Calculated properties

GGA-PBE predicts that a (001) slab of beta-TaNO (10.3 Å film) has a computed band gap of 1.86 eV. In experiments on bulk TaNO (P21/c), the band gap is 2.5 eV.
AM05 gives a neutral Al vacancy (site 2 of 2) in InGaAl2O6 (space group R3) (40-atom cell, from the pure elements) (remark: doubtful: it includes the strain energy of another functional's geometry) a defect formation energy of 11.55 eV.
PBE+D3(BJ) gives S substituting for Br in Cu2SeBr (space group R3m) (1 in 7) (remark: doubtful: it includes the strain energy of another functional's geometry) a substitution energy of 0.18 eV.
HSE06@PBE predicts that a (001) slab of Ca3In2As4 (space group Pnnm) (8.7 Å film) has a VBM depth below vacuum of 4.35 eV.
MACE-MPA-0+D3(BJ) (machine-learned potential) predicts that InAl2SbAs2 (space group Imm2) has a volume of 26.3 Å³ per atom.
r²SCAN predicts that a (010) slab of FeCoNi (about 9 Å thick (on the ordered crystal's own axes), with Ru for the outermost Fe) has a work function φ of 4.84 eV.
GGA-PBE predicts that a (0001) slab of hexagonal Fe3Ge (4.2 Å film) has a net spin moment of 1.69 μB per atom.
r²SCAN gives a (11-20) slab of PtNi2CuAl6 (space group P3m1) (6.1 Å film) a surface formation energy of 1.61 J m⁻².
GGA-PBEsol gives a (11-20) slab of CdZnTe2 (space group P3m1) (13.3 Å film) a computed band gap of 1.49 eV.
HSE06@PBE gives a (110) film of AlAs (about 12 Å thick) a VBM depth below vacuum of 5.74 eV.
rVV10 gives an isolated sheet of MoSeTe (space group Pmn21) (2 layers) a cleaving energy of 0.40 J m⁻².
GGA-PBE gives a (10-10) slab of indium (In) (space group R-3m) (9.3 Å film) a surface formation energy of 0.34 J m⁻². When In (I4/mmm) is measured, the mean surface energy is 0.63 J/m² (generally measured just below melting point).
GGA-PBEsol predicts that the (001) surface of CdCl2 (space group Pnnm) (3.9 Å film) has a VBM depth below vacuum of 7.85 eV.
r2SCAN+rVV10 predicts that a Si_Sn (q = 0) center in Si2GeSn (space group P-4m2) (32-atom cell, from the pure elements) has a defect formation energy of -0.31 eV.
DFT-LDA predicts that a (11-20) slab of Pb2SeTe (space group R-3m) (9.0 Å film) (remark: doubtful: it includes the strain energy of another functional's geometry) has a surface formation energy of 0.48 J m⁻².
DFT-LDA gives Mg2CuAg3 (space group R-3m) a formation energy from the elements of -0.10 eV atom⁻¹.
PBE+D3(BJ) predicts that an Al_Sn center in NaAgSn (space group P63/mmc) (1 in 12) has a DOS near E_F (about ±0.4 eV) of 0.365 states/eV per atom.
GGA-PBEsol gives Ga4AsN3 (space group P-43m) a bulk modulus B of 137 GPa.
GGA-PBEsol predicts that a (10-10) slab of wurtzite gallium(III) arsenide (10.4 Å film) has an average nearest-neighbor distance of 2.432 angstrom, a separation of the film's two opposite outermost atomic planes of 8.647 angstrom and a shortest interatomic distance d_min of 2.377 angstrom.
HSE06@PBE predicts that an isolated sheet of SiMoN2H4 (space group Amm2) (2 layers) has a computed band gap of 2.96 eV.
rVV10 gives TaSnTe4 (space group P2/m) a volume of 31.9 Å³ per atom.
GGA-PBE gives In3NPAs (space group Cm) (remark: without LO-TO splitting) an ω_max(Γ) of 476 cm-1.
DFT-LDA predicts that a (100) slab of FeB-type hafnium monosilicide (10.3 Å film) has a DOS near E_F (about ±0.2 eV) of 0.463 states/eV per atom.
PBE+D3(BJ) gives a (0001) slab of α-quartz silicon dioxide (space group P3221) (7.3 Å film) a VBM depth below vacuum of 8.49 eV. In experiments on SiO2 (amorphous), the ionisation energy is 9.4 eV.
GGA-PBEsol predicts that the (111) surface of diamond-cubic Ge (space group Fd-3m) (6.5 Å film, hydrogen-capped) has an electron affinity (EA) of 3.93 eV.
MACE-MPA-0 (machine-learned potential) predicts that SrCaFe4As4 (space group Cmmm) has a v_t (polycrystal) of 2.474 km/s and a θ_D from the mean sound velocity of 317.3 K.
DFT-LDA gives Cu (space group Fm-3m) a volume of 11.0 Å³ per atom. As measured, it has a volume of 11.81 Å³/atom (diffraction).
r²SCAN predicts that a Cl_S center in Pb3S2Se (space group I4/mmm) (1 in 10) has a cell parameter a of 4.291 angstrom, a unit-cell parameter c of 18.19 angstrom, a ⟨d⟩ from the doped site to its 6 NNs of 3.178 angstrom and an atomic volume change ΔΩ/Ω_0 of 1.071 %.
r²SCAN gives a W_Ti center in B2 TiRu (space group Pm-3m) (12.5% W) (remark: doubtful) a DOS near E_F (about ±0.4 eV) of 0.468 states/eV per atom.
r²SCAN gives SrCa3Pd4In2 (space group P1) a volume of 23.7 Å³ per atom.
vdW-DF-C09 predicts that a (100) slab of LaRhGe3 (space group I4mm) (6.6 Å film) has a work function φ of 3.87 eV.
r²SCAN gives TiMoN2O2 (space group C2/m) a computed lowest direct band-gap energy E_dir of 1.914 eV.